## Al3As2P (No. 44)
RPBE results
remark: without LO-TO splitting
maximum zone-center phonon frequency (no LO-TO splitting): 409 cm-1

## HfO8TiV2 (No. 35)
PET-OMat-S (machine-learned potential) results
remark: without LO-TO splitting
maximum zone-center phonon frequency (no LO-TO splitting): 767 cm-1

## CoFeNi6 (No. 123)
MEAM (force field) results
remark: without LO-TO splitting
maximum zone-center phonon frequency (no LO-TO splitting): 309 cm-1

## AsH2INa2 (No. 6)
MACE-MPA-0 (machine-learned potential) results
remark: doubtful: it relaxed to a cell whose proportions differ from the given one's by over 8%; without LO-TO splitting
maximum zone-center phonon frequency (no LO-TO splitting): 2075 cm-1

## beta-HgS (F-43m)
rVV10 results
remark: without LO-TO splitting
maximum zone-center phonon frequency (no LO-TO splitting): 156 cm-1
experiment: HgS (F-43m): highest zone-centre phonon = 177 cm⁻¹ (film, optical spectra)

## BaO6SnSrZr (No. 47)
DFT (PBEsol) results
remark: without LO-TO splitting
maximum zone-center phonon frequency (no LO-TO splitting): 779 cm-1

## nickel thiophosphate, 2D slab, in-plane ε_xx = ε_yy = +1.5%
DFT (LDA) results
remark: doubtful; without LO-TO splitting
maximum zone-center phonon frequency (no LO-TO splitting): 519 cm-1

## As3Ga2In (No. 156)
PET-OMAD-S+D3(BJ) (machine-learned potential) results
remark: without LO-TO splitting
maximum zone-center phonon frequency (no LO-TO splitting): 259 cm-1